Calculated properties

[G0W0 from HSE06] orthorhombic perovskite CaO3V: minimum spin-conserving direct band gap (HSE06+G0W0) = 1.78 eV, energy separation between spin-up and spin-down conduction band minima from one-shot GW on HSE06 = 0.00 eV, HSE06+G0W0 band gap = 1.70 eV, valence band edge spin splitting (HSE06+G0W0) = 0.00 eV
[G0W0 from HSE06] Ba2CuF6 [No. 64]: minimum spin-conserving direct band gap (HSE06+G0W0) = 6.83 eV, energy separation between spin-up and spin-down conduction band minima from one-shot GW on HSE06 = 1.69 eV, HSE06+G0W0 band gap = 6.83 eV, valence band edge spin splitting (HSE06+G0W0) = 0.28 eV
[G0W0 from HSE06] pyrochlore O7V2Y2: minimum spin-conserving direct band gap (HSE06+G0W0) = 2.35 eV, energy separation between spin-up and spin-down conduction band minima from one-shot GW on HSE06 = 0.75 eV, HSE06+G0W0 band gap = 2.18 eV, valence band edge spin splitting (HSE06+G0W0) = 1.27 eV
[G0W0 from HSE06] O8Ti3V [No. 21]: minimum spin-conserving direct band gap (HSE06+G0W0) = 2.94 eV, energy separation between spin-up and spin-down conduction band minima from one-shot GW on HSE06 = 0.16 eV, HSE06+G0W0 band gap = 2.58 eV, valence band edge spin splitting (HSE06+G0W0) = 1.46 eV
[G0W0 from HSE06] Ba3Mn2O8 [No. 166]: minimum spin-conserving direct band gap (HSE06+G0W0) = 4.19 eV, energy separation between spin-up and spin-down conduction band minima from one-shot GW on HSE06 = 0.00 eV, HSE06+G0W0 band gap = 4.15 eV, valence band edge spin splitting (HSE06+G0W0) = 0.00 eV
[G0W0 from HSE06] O8V3Zn2 [No. 186]: minimum spin-conserving direct band gap (HSE06+G0W0) = 2.56 eV, energy separation between spin-up and spin-down conduction band minima from one-shot GW on HSE06 = 0.35 eV, HSE06+G0W0 band gap = 2.54 eV, valence band edge spin splitting (HSE06+G0W0) = 1.42 eV
[G0W0 from HSE06] BaMn2O4 [No. 11]: minimum spin-conserving direct band gap (HSE06+G0W0) = 3.75 eV, energy separation between spin-up and spin-down conduction band minima from one-shot GW on HSE06 = 0.00 eV, HSE06+G0W0 band gap = 3.74 eV, valence band edge spin splitting (HSE06+G0W0) = 0.00 eV
[G0W0 from HSE06] perovskite MnO3V [No. 62]: minimum spin-conserving direct band gap (HSE06+G0W0) = 1.67 eV, energy separation between spin-up and spin-down conduction band minima from one-shot GW on HSE06 = 0.00 eV, HSE06+G0W0 band gap = 1.66 eV, valence band edge spin splitting (HSE06+G0W0) = 0.00 eV
[G0W0 from HSE06] AgCr3O8 [C2/m]: minimum spin-conserving direct band gap (HSE06+G0W0) = 2.81 eV, energy separation between spin-up and spin-down conduction band minima from one-shot GW on HSE06 = 0.00 eV, HSE06+G0W0 band gap = 2.79 eV, valence band edge spin splitting (HSE06+G0W0) = 0.00 eV
[G0W0 from HSE06] inverse spinel Fe2NiO4 [No. 74]: minimum spin-conserving direct band gap (HSE06+G0W0) = 3.45 eV, energy separation between spin-up and spin-down conduction band minima from one-shot GW on HSE06 = 0.69 eV, HSE06+G0W0 band gap = 3.32 eV, valence band edge spin splitting (HSE06+G0W0) = 0.10 eV
[G0W0 from HSE06] NiO [Fm-3m]: minimum spin-conserving direct band gap (HSE06+G0W0) = 5.37 eV, energy separation between spin-up and spin-down conduction band minima from one-shot GW on HSE06 = 0.00 eV, HSE06+G0W0 band gap = 5.00 eV, valence band edge spin splitting (HSE06+G0W0) = 0.00 eV; vs experiment: band gap 3.8 eV (rocksalt, reflectance)